Computed values

revPBE gives potassium blue bronze (Mo10K3O30) a formation energy of -1.90 eV/atom.

PBE0 predicts that Ba2CoWO6 (Fm-3m) has a formation energy of -2.54 eV/atom.

HSEsol gives pyrite ferrous disulfide a formation energy of -0.56 eV/atom. Experiment gives it a formation enthalpy of -178.2 kJ/mol (pyrite, 298 K).

r2SCAN meta-GGA predicts that Heusler SnTiCo2 has a formation energy of -0.38 eV/atom. As measured, SnTiCo2 (Fm-3m) has a formation enthalpy of -154 kJ/mol (powder, 298 K, high-temperature direct synthesis calorimetry).

vdW-DF3-opt2 gives Ir2EuSi2 (I4/mmm) a formation energy of -0.98 eV/atom.

PBE0 gives D023 hafnium trialuminide a formation energy of -0.47 eV/atom. Measurements on HfAl3 (I4/mmm) find a formation enthalpy of -148 kJ/mol, or -0.384 eV per atom (give or take 0.021, at 300 K, by direct drop calorimetry).

r2SCAN meta-GGA predicts that BaFeSi4O10 (P4/ncc) has a formation energy of -2.88 eV/atom.

revPBE gives TlTaS3 (Pnma) (remark: it relaxed far from the starting structure) a formation energy of -0.77 eV/atom.

HSE06+D3 gives jadarite LiNaHSiB3O8 a formation energy of -2.48 eV/atom.

HSE06 hybrid DFT predicts that AlB2-type lutetium diboride has a formation energy of -0.70 eV/atom.

B3LYP gives PdSc (Pm-3m) a formation energy of -1.06 eV/atom. Experiment gives it a formation enthalpy of -178.6 kJ/mol (powder, direct synthesis calorimetry).

DFT (PBEsol) gives Bi2Cs3I6Cl3 (P-3m1) a formation energy of -1.14 eV/atom.